Computed values

| crystal | space group | case | functional | remark | result | lab value |
|---|---|---|---|---|---|---|
| In2AlGaB2N6 | P1 | at 1.5 GPa | TASK | - | calculated lowest direct band-gap energy E_dir 2.987 eV | - |
| AlCu | P6/mmm | +1.2% uniaxial deformation along [1-100] | DFT-r2SCAN | doubtful: the k-mesh, or the interpolation on it, may be too coarse | c lattice constant 4.136 Å | - |
| Sn3Pb3Si2 | P3m1 | -0.5% biaxial strain in the (0001) plane | DFT-HSE06 | - | volume 33 Å³/atom | - |
| K2CaH3F | Immm | - | DFT-PBEsol | - | directionally averaged hole effective mass (harmonic mean) 1.551 mₑ; Voigt–Reuss–Hill shear modulus 16.55 GPa; VRH-averaged elastic modulus E 40.71 GPa; Hill-averaged Poisson ratio 0.230; longitudinal wave velocity of the polycrystalline aggregate 5.188 km/s | - |
| Zr2SbS | R3m | - | MACE-MPA-0 (machine-learned potential) | - | ΔEf -1.1 eV atom⁻¹ | - |
| rock-salt CdS | Fm-3m | - | PBEsol+D3(BJ) | without LO-TO splitting | top zone-centre optical mode 165 cm-1 | CdS (F-43m): highest zone-centre phonon 246 cm⁻¹ (film, 4.1 nm, 100 K, in situ resonant Raman) |
| Rh3Sn | I4/mmm | (100) plane strained biaxially by -2% | DFT-r2SCAN | - | c lattice constant 7.441 Å; mass density 11.96 g/cm^3; mean NN distance 2.695 Å; minimum first-shell coordination distance d_min of Sn 2.692 Å; first-shell Sn bond distance (max.) 2.825 Å; perpendicular strain ε⊥ along the (100) normal 2.276 % | - |
| HfTi2N2 | Immm | - | DFT-r2SCAN | - | lattice parameter along the a axis 3.117 Å; unit-cell parameter b 4.108 Å; c lattice constant 9.606 Å; mass density 8.159 g/cm^3; mean NN distance 2.098 Å; minimum first-shell coordination distance d_min of Ti 2.067 Å | - |
| ordered Mg0.2Cd0.8Se | R3m | ε_biax = +2.4% in the (0001) plane, all other strains zero | DFT-PBEsol | - | total energy per atom referenced to zero strain 11.12 meV per atom; ⟨σ∥⟩ (tension positive) 2.549 GPa | - |
| Li3SbSe3S | Cm | - | DFT-PBEsol | - | volume 24 Å³/atom | - |
| BeCu2GeSe4 | I-4 | - | DFT-HSE06 | - | volume 20 Å³/atom | - |
| Ba3SrHf4O12 | Amm2 | (001) plane strained biaxially by +2.4% | DFT-r2SCAN | - | lowest optical phonon frequency at Γ (imaginary shown as negative) -53.60 cm-1; average ε∞ 4.260; long-wavelength refractive index n∞ averaged over polarisation directions 2.064 | - |
| Tl2CdZnF6 | P4/mmm | P = 4 GPa | DFT-HSE06 | - | calculated energy gap 5.1 eV | - |
| MnFeB2 | Amm2 | (001) plane strained biaxially by +3% | DFT-PBEsol | - | magnetization M 0.8 Bohr magnetons per atom | unstrained MnFeB2 (alloy, Pnma): saturation moment per atom 0.6816 μB (magnetometry) |
| SnO | Pca21 | at 2 GPa | DFT (LDA) | - | calculated lowest direct band-gap energy E_dir 2.074 eV | SnO (P4/nmm) at ambient pressure: smallest direct gap 2.5 eV |
| LuS2 | C2/m | - | HSE06+BSE | - | BSE refractive index at 589 nm 2.856 | - |
| In3Ga2AlSb6 | Pmm2 | - | PET-OMat-S (machine-learned potential) | - | θD from elastic constants 211.7 K | - |
| BaAuSi | Pmma | - | DFT (LDA) | doubtful: it includes the strain energy of another functional's geometry | ΔEf -0.6 eV atom⁻¹ | - |
| InAl5N4P2 | R3 | - | DFT-PBEsol | - | directionally averaged hole effective mass (harmonic mean) 0.739 mₑ; Voigt–Reuss–Hill shear modulus 48.20 GPa; VRH-averaged elastic modulus E 126.4 GPa; elastic constant C11 217.3 GPa; elastic constant C12 90.00 GPa | - |
| Ag2CS3 | P21/m | - | HSEsol | - | electron effective mass 0.44 mₑ | - |
| Ni2AgGa | I4/mmm | - | PET-OMat-S (machine-learned potential) | without LO-TO splitting | top zone-centre optical mode 240 cm-1 | - |
| Al2NP | R3m | - | PET-OMat-S (machine-learned potential) | - | elastic constant C44 44.98 GPa; Hill-averaged Poisson ratio 0.303; Vickers hardness (empirical model) 7.445 GPa; longitudinal wave velocity of the polycrystalline aggregate 8.041 km/s; transverse wave speed cT in a polycrystalline solid 4.277 km/s; θD from elastic constants 573.9 K | - |
| YPd | Cmcm | - | DFT-r2SCAN | - | volume 22 Å³/atom | - |
| GaSi3C3N | Pm | - | DFT-r2SCAN | - | lowest optical phonon frequency at Γ (imaginary shown as negative) 188.1 cm-1; average ε∞ 6.261; long-wavelength refractive index n∞ averaged over polarisation directions 2.502 | - |